Q: What does DFT-PBEsol give for rock-salt NaF (Fm-3m, No. 225)?
A: The V/N is 12.4 Å³ per atom.
In experiments on it, the volume is 12.44 Å³/atom (303 K, diffraction).

Q: What does rev-vdW-DF2 give for zinc-blende InP (F-43m, No. 216) (+1.5% axial strain in the [001] direction)?
A: The V/N is 26.5 Å³ per atom.
Experimentally, unstrained InP (F-43m) has a volume of 25.27 Å³/atom (diffraction).

Q: What does DFT-PBEsol give for cubic Nb3Sn (+1% (001) biaxial strain)?
A: The V/N is 18.3 Å³ per atom.
Measurements on unstrained Nb3Sn (Pm-3n) find a volume of 18.42 Å³/atom (diffraction).

Task: estimate the WC result for Sr2SeO (P4/mmm, No. 123).
Answer: V/N 24.2 Å³ per atom

Q: What does DFT (LDA) give for half-Heusler MgCuSb?
A: The V/N is 18.8 Å³ per atom.
In experiments on it, the volume is 19.55 Å³/atom (diffraction).

Task: estimate the PET-OMat-S (machine-learned potential) result for Mg2Si (Fm-3m) (-2.4% uniaxial strain along [111]).
Answer: V/N 21.2 Å³ per atom
As measured, unstrained Mg2Si (Fm-3m) has a volume of 21.34 Å³/atom (diffraction).

Task: estimate the rev-vdW-DF2 result for B2 AuZn (Pm-3m, No. 221) (under 20 GPa).
Answer: V/N 14.1 Å³ per atom
When AuZn (Pm-3m) at ambient pressure is measured, the volume is 15.58 Å³/atom (diffraction).

Task: estimate the rSCAN result for wurtzite Si0.5Ge0.5 (P63mc, No. 186).
Answer: V/N 21.4 Å³ per atom

Task: estimate the PET-OMAD-S (machine-learned potential) result for AlB2-type LuB2 (P6/mmm, No. 191).
Answer: V/N 10.9 Å³ per atom
In experiments on it, the volume is 11.26 Å³/atom (diffraction).

Task: estimate the DFT-PBEsol result for wolframite-type ZnWO4.
Answer: V/N 11.0 Å³ per atom
Experiment gives it a volume of 11.03 Å³/atom (diffraction).

Task: estimate the DFT (r2SCAN) result for A15 Nb3Sb.
Answer: V/N 18.4 Å³ per atom
In experiments on Nb3Sb (Pm-3n), the volume is 18.24 Å³/atom (diffraction).

Q: What does BLYP give for NiRhAl2 (P4/mmm)?
A: The V/N is 13.3 Å³ per atom.